Computed values

* Sb2Se3, two-dimensional (2D) nanosheet: DFT (PBE) calculated VBM–CBM gap 0.5 eV
* VTiC2(110) surface [P4/mmm, no. 123], 8.4 Å film: DFT-LDA (remark: doubtful: it includes the strain energy of another functional's geometry) surface energy σ 1.9 J m⁻²
* C54 TiGe2 [Fddd, no. 70]: DFT (PBE) a-axis length 5.070 Å, lattice parameter b 8.661 Å, unit-cell parameter c 8.831 Å, crystallographic density D_x 6.617 g/cm3, avg. NN distance r_NN 2.641 Å, minimum interatomic distance 2.641 Å [experimental value: a = 8.618, b = 5.037, c = 8.796 Å (powder XRD, on the paper's own axes), density 6.69 g/cm³ (TiSi2 type, X-ray)]
* WTa(100) surface [Cmmm, no. 65], 6.4 Å film: PW91 density of electronic states g(E) within roughly 0.2 eV on either side of the Fermi level 1.559 states/eV per atom
* Cd3S2Se(010) surface [Imm2, no. 44], 12.6 Å film: DFT (PBEsol) calculated minimum direct band gap 1.232 eV
* YScInN3 [I4mm], (110) surface, 7.0 Å film: DFT (PBEsol) calculated VBM–CBM gap 0.9 eV
* SnZrS4 [Imma, no. 74]: DFT (PBEsol) calculated minimum direct band gap 0.343 eV
* WNbSi4 [P2_1/m, no. 11]: MACE-MPA-0 (machine-learned potential) volume 14 Å³ per atom